Calculated properties

rhombohedral AuIn2S3Cl (space group R-3m) | r2SCAN | hole mass (in the ab plane): 0.84 m_e | hole mass (along c): 15 m_e
monoclinic Rb2BiNpTe4 (space group P2/m) | r2SCAN+rVV10 | energy above hull: 6 meV/atom | cohesive energy: 3.47 eV/atom | density: 6.06 g/cm³ | formation energy with spin-orbit coupling: -1.012 eV/atom
M'-type yttrium tantalate | r2SCAN | shear modulus: 76.4 GPa | Young's modulus: 197 GPa | Poisson ratio: 0.29 | density: 7.53 g/cm³ | hydrostatic bulk modulus: 150 GPa | universal anisotropy index: 0.36; vs measured: YTaO4 (M' monoclinic, P2/c): density 7.55 g/cm³ (lightly doped phosphor); YTaO4 (P2/c): Young's modulus 182 GPa (film, nanoindentation)
rhombohedral Ba2CePoO6 (space group R-3) | r2SCAN with spin–orbit coupling | valence spin splitting: 0.00 meV | valence spin splitting coefficient α: 0.00 eV Å | conduction spin splitting: 0.00 meV | conduction spin splitting coefficient α: 0.00 eV Å
tetragonal Y2ScTe2 (space group P4/mbm) | r2SCAN+rVV10 | plasma frequency: 1.51 eV | rms Fermi velocity: 2.04 ×10⁵ m/s | resistivity times mean free path: 47.9 ×10⁻¹⁶ Ω m² | lowest plasma frequency: 1.40 eV | highest plasma frequency: 1.57 eV | resistivity times mean free path along best axis: 43.7 ×10⁻¹⁶ Ω m²
double perovskite NaCa2IO6 | r2SCAN | mean electron mass: 0.76 m_e
orthorhombic Sc2Zn2Al (space group Immm) | r2SCAN | states at the Fermi level per eV per atom of its element (Sc 3d): 1.54 | states at the Fermi level per eV per atom of its element (Zn 3d): 0.017 | states at the Fermi level per eV per atom of its element (Al 3p): 0.28
Cu6CoO8 (space group Fm-3m) | r2SCAN+U | nearest neighbours (Cu–O): 1.88 Å | nearest neighbours (Co–O): 2.20 Å
orthorhombic K3Al2(PO4)3 (space group Pna21) | r2SCAN | elastic constant (C11): 46.0 GPa | elastic constant (C12): 22.3 GPa | elastic constant (C13): 19.6 GPa | elastic constant (C22): 92.8 GPa | elastic constant (C23): 20.9 GPa | elastic constant (C33): 57.3 GPa
orthorhombic BaSrIr2 (space group Amm2) | r2SCAN | absorption of a small sphere in water (400 to 700 nm): 12 μm²/μm³ | absorption of a small sphere in water (700 to 1350 nm): 7.1 μm²/μm³
orthorhombic titanium monoboride (space group Pnma) | r2SCAN | reflectance (450 nm): 46 % | reflectance (550 nm): 46 % | reflectance (633 nm): 47 % | reflectance (650 nm): 47 %
InGaSe3 (space group Cmc21) | r2SCAN+rVV10 | energy of formation: -0.69 eV/atom